Calculated properties

Hf1 N3 Ti2 [Immm, orthorhombic] | DFT-PBEsol | mean density of states in a window of roughly ±0.4 eV centred on E_F 0.414 states/eV per atom
Ni3Sb [Pmmn], (100) surface, 6.4 Å film | vdW-DF2 (remark: doubtful: it includes the strain energy of another functional's geometry) | surface energy γ 0.8 J/m^2
1T-HfS₂, two-dimensional structure, 2-layer-thick film | rVV10 | cleavage energy E_cl 0.4 J/m^2
SnGe [F-43m], (110) surface, 8.8 Å film, hydrogen-capped | DFT-PBEsol | electron affinity 3.9 eV
Pt1 S3 Se1 Ta1 [P3m1, trigonal], N_S center (site 2 of 3), 1 of 12 replaced | PET-MAD-S 1.6 (machine-learned potential) (remark: doubtful: it includes the strain energy of another functional's geometry) | energy of substitution 3.1 eV
Mg1 S1 Se1 Zn1(11-20) [R3m, rhombohedral], 8.0 Å thick film | PBE+D3(BJ) | ionization potential (IP) 6.0 eV
γ-Si₃N₄ | r2SCAN+D3(BJ)-ATM | static relative permittivity 12; vs experiment: Si3N4 (amorphous): static permittivity 7.5
Au1 Cu1 Li4 Sb2(11-20) [R3m, rhombohedral], 11.3 Å thick film | optB88-vdW (remark: doubtful: it includes the strain energy of another functional's geometry) | surface energy γ 0.6 J/m^2
Pb2 S1 Se1(100) [P4/nmm, tetragonal], 6.4 Å thick film | DFT-r2SCAN | electron affinity 3.8 eV
Br6 Cs1 Rb1 Sn1 [F-43m, cubic] | DFT-PBEsol | calculated density 4.405 g/cm^3 | ⟨d_NN⟩ 2.880 Å | cell length a 10.72 Å | average Br nearest-neighbor distance 2.620 Å
Pd4S [P-421c], O substituting for S, 1 in 8 | DFT-r2SCAN | mean density of states in a window of roughly ±0.4 eV centred on E_F 0.590 states/eV per atom
Si2 Sr1 Zn2(010) [Imm2, orthorhombic], 6.6 Å thick film | DFT-PBE | E_vac − E_F 3.7 eV
Cd1 Hg1 S2 [P-4m2, tetragonal], Zn_Cd center, 1 of 8 replaced | SevenNet-l3i5+D3(BJ) (machine-learned potential) | energy of substitution -0.3 eV
Al6 N5 P1 [P3m1, trigonal], neutral P_N center (site 1 of 5), supercell of 36 atoms | PBE+D3(BJ) (remark: doubtful) | mean density of states in a window of roughly ±0.4 eV centred on E_F 0.098 states/eV per atom
N1 Ti1(001), 10.6 Å thick film | revPBE | calculated energy gap 0.0 eV; vs experiment: bulk N1 Ti1 (rock-salt (B1), Fm-3m): band gap 0 eV (a metal, no gap)
As3 Ga4 P1 [P-43m, cubic], neutral V_P center, 32-site supercell, all Δμ = 0 relative to the elemental phases | PBE+D3 (remark: doubtful: it includes the strain energy of another functional's geometry) | defect formation energy 3.3 eV
C2 Hf1 Si1 [R3m, rhombohedral] | PBE0 | calculated largest eigenvalue gap in the neighborhood of the Fermi level 2.705 eV | calculated gap between the highest occupied and lowest unoccupied levels 2.705 eV
InGa5N6 [P3m1], C substituting for N (site 1 of 6), 1 in 18 | SevenNet-0 (machine-learned potential) | energy of substitution 2.7 eV
As1 Ce2 N1 [R-3m, rhombohedral] | PET-OMat-S (machine-learned potential) | formation energy per atom -1.3 eV atom⁻¹
MnP-type PtGe(001), 9.3 Å thick film | DFT-PBEsol | mean density of states in a window of roughly ±0.2 eV centred on E_F 0.457 states/eV per atom
Ca1 Hg1 Sb1(10-10) [P-62m, hexagonal], 6.9 Å thick film | DFT-PBEsol | ⟨d_NN⟩ 3.075 Å | film thickness t from the outermost nuclear positions 5.277 Å | minimum interatomic distance 2.908 Å
Al1 Li1 S2 [R3m, rhombohedral] | DFT-PBE | modulus of rigidity (Hill average) 19.06 GPa | VRH-averaged elastic modulus E 49.23 GPa | c11 88.72 GPa | c12 35.52 GPa | c13 17.66 GPa
TiNbMo2 [Imm2], (010) surface, 4.4 Å film | r2SCAN+rVV10 | E_vac − E_F 4.5 eV
Si2 Ti1 Zr1(100) [Pmn2₁, orthorhombic], 9.2 Å thick film | DFT-PBE | mean density of states in a window of roughly ±0.2 eV centred on E_F 0.517 states/eV per atom
C1 Ge1 Si4(010) [Imm2, orthorhombic], 7.3 Å thick film | DFT-PBEsol | ⟨d_NN⟩ 2.142 Å | film thickness t from the outermost nuclear positions 6.300 Å | minimum interatomic distance 1.916 Å
Mo1 S8 W3 [P-6m2, hexagonal], neutral V_S center (site 1 of 4), supercell of 48 atoms | HSE06@PBE | calculated largest eigenvalue gap in the neighborhood of the Fermi level 0.919 eV | calculated gap between the highest occupied and lowest unoccupied levels 0.919 eV; vs experiment: Mo0.25W0.75S2 (alloy, P63/mmc): optical gap 1.9 eV (1 layer, reflectance contrast at room temperature)
Cd2 O8 Sn3(100) [C2/m, monoclinic], 10.6 Å thick film | DFT-PBEsol (remark: doubtful: it includes the strain energy of another functional's geometry) | surface energy γ 0.5 J/m^2
C14 HfCr₂(10-10), 13.0 Å thick film | DFT-r2SCAN | surface energy γ 2.8 J/m^2
LaY [R3m], (11-20) surface, 7.4 Å film | DFT-PBEsol | E_vac − E_F 2.0 eV
Ga1 In1 N4 Sc1 Y1 [Pmm2, orthorhombic] | SCAN (remark: doubtful) | m_e* 0.61 m_0
Au4N3F3 [C2], (100) surface, 13.4 Å film | DFT-r2SCAN (remark: doubtful: the gap is so narrow that the bands may be crossed or inverted) | calculated energy gap 0.1 eV
Al3 B1 P4 [P-43m, cubic] | CHGNet 0.3.0 (machine-learned potential) | volume per atom 19 Å³/atom